Computed values

We ran r2SCAN on the Pa-Co compound PaCo<sub>3</sub> (Pm-3m) and found that its volume is 13.6 Å³/atom. We ran r2SCAN on NiAs-type CoSb and found that its volume is 16.5 Å³/atom. When CoSb (P63/mmc) is measured, the volume is 16.79 Å³/atom (diffraction).